YHfCu10 (Pmmm, No. 47), neutral hafnium on the copper site (Hf_Cu) (site 3 of 5), pure-element reservoirs, 24-atom supercell
functional: GGA-PBEsol
energy of formation: 0.84 eV

CaYS2 (C2/m, No. 12)
functional: LDA
N(E) within ~0.4 eV of EF: 0.351 states/eV per atom

Pb5SSe4 (100) surface (I4/m, No. 87), film 9.6 angstroms in thickness
functional: PET-OMat-S (machine-learned potential)
E_surf: 0.23 J/m^2

TiMoAl6 (P4/mmm, No. 123), germanium-on-aluminum substitution (Ge_Al) (next to 8 Al and 4 Ti), 1/24 substitution
functional: GGA-PBEsol
N(E) within ~0.4 eV of EF: 0.403 states/eV per atom

ScCrO4 (I4_1/amd, No. 141)
functional: GGA-PBEsol
transverse wave speed cT in a polycrystalline solid: 3.619 km/s
Debye temperature from elastic wave velocities: 537.8 K

Be4Zn3CdS2Te6 (Fmm2)
functional: MACE-MPA-0 (machine-learned potential)
B0: 54 GPa

NbW2ReSe8 (Imm2, No. 44), neutral tungsten on the selenium site (W_Se) (site 1 of 4), pure-element reservoirs, 24-atom supercell
functional: HSE
remark: doubtful: it includes the strain energy of another functional's geometry
energy of formation: 6.55 eV

famatinite Cu3SbS4 (I-42m, No. 121), tin-on-sulfur substitution (Sn_S), 6.25% Sn-doped
functional: GGA-PBEsol
a: 5.355 Å
length of lattice vector c: 10.73 Å
average bond length at the dopant site (4 nearest neighbors): 2.683 Å
per-atom volume change ΔV/V0: 1.206 %

Pb2Sn2SeTe3 (R3m, No. 160)
functional: GGA-PBEsol
second-order elastic constant C33: 68.83 GPa
second-order elastic constant C44: 48.29 GPa
ν_VRH: 0.244

Tl2ZrSe3 (P21/m), neutral Zr vacancy, 24-atom cell, from the pure elements
functional: GGA-PBEsol
energy of formation: 6.14 eV

CaTaNbRu3 (I4/mmm, No. 139)
functional: r²SCAN
density: 9.929 g/cc
average nearest-neighbor distance: 2.723 Å
a: 4.500 Å
length of lattice vector c: 20.39 Å
average bond length from Nb to its 8 closest atoms: 2.703 Å
average bond length from Ta to its 8 closest atoms: 2.703 Å

Rh2Al5 (P6_3/mmc, No. 194), zinc-on-aluminum substitution (Zn_Al) (next to 8 Al and 4 Rh), 1/20 substitution
functional: r²SCAN
N(E) within ~0.4 eV of EF: 0.230 states/eV per atom

monoclinic V6C5 (C2/m, No. 12), neutral vacancy on the carbon sublattice (v_C) (site 2 of 3), simulation box of 33 atoms
functional: HSE
N(E) within ~0.4 eV of EF: 0.385 states/eV per atom

Zr2NiSi2 (C2/m), Sb substituting for Si (4-fold site), 1 in 12
functional: BEEF-vdW
N(E) within ~0.4 eV of EF: 0.558 states/eV per atom

Mo2Re2S5Te3 (Pm), O substituting for S (site 4 of 5), 1 in 10
functional: rVV10
substitution energy E_sub: -0.88 eV

Hf4Zr3CN6 (Cm, No. 8), fluorine-on-nitrogen substitution (F_N) (site 6 of 6), 1/18 substitution
functional: r²SCAN
N(E) within ~0.4 eV of EF: 0.298 states/eV per atom

Na6S2O9 (I4/mmm, No. 139), neutral vacancy on the oxygen sublattice (V_O) (6-fold site), simulation box of 34 atoms
functional: DSH
computed E_gap (HOMO-LUMO): 4.162 eV

NaHgSe (C2/m), (010) surface, 8.0 Å film
functional: LDA
remark: doubtful: it includes the strain energy of another functional's geometry
E_surf: 0.29 J/m^2

anatase TiO2 (I4_1/amd, No. 141), gold-on-titanium substitution (Au_Ti), 1/10 substitution
functional: GGA-PBEsol
net magnetic moment of the simulation cell (spin only): 1 Bohr magnetons
maximum local spin moment: 0.354 Bohr magnetons

LaYCrN4 (110) surface (P2_1/m, No. 11), film 7.6 angstroms in thickness
functional: OFR2
remark: doubtful: it includes the strain energy of another functional's geometry
E_surf: 1.20 J/m^2

post-perovskite CaRuO3
functional: r²SCAN
density: 5.645 g/cc
average nearest-neighbor distance: 2.058 Å
a: 3.153 Å
lattice parameter b: 9.701 Å
length of lattice vector c: 7.277 Å
average bond length from Ru to its 6 closest atoms: 1.999 Å
observed: a = 3.114, b = 9.826, c = 7.297 Å (300 K, powder X-ray diffraction, on the paper's own axes)

CsF2 (I4/mmm), (001) surface, 17.8 Å film
functional: LDA
work function φ: 7.29 eV

NbCrTe5 (P21/m), (100) surface, 8.8 Å film
functional: r²SCAN
remark: doubtful: it includes the strain energy of another functional's geometry
E_surf: 0.59 J/m^2

HfZr3MoC5 (R3m, No. 160), oxygen-on-carbon substitution (O_C) (site 3 of 5), 1/15 substitution
functional: BEEF-vdW
N(E) within ~0.4 eV of EF: 0.264 states/eV per atom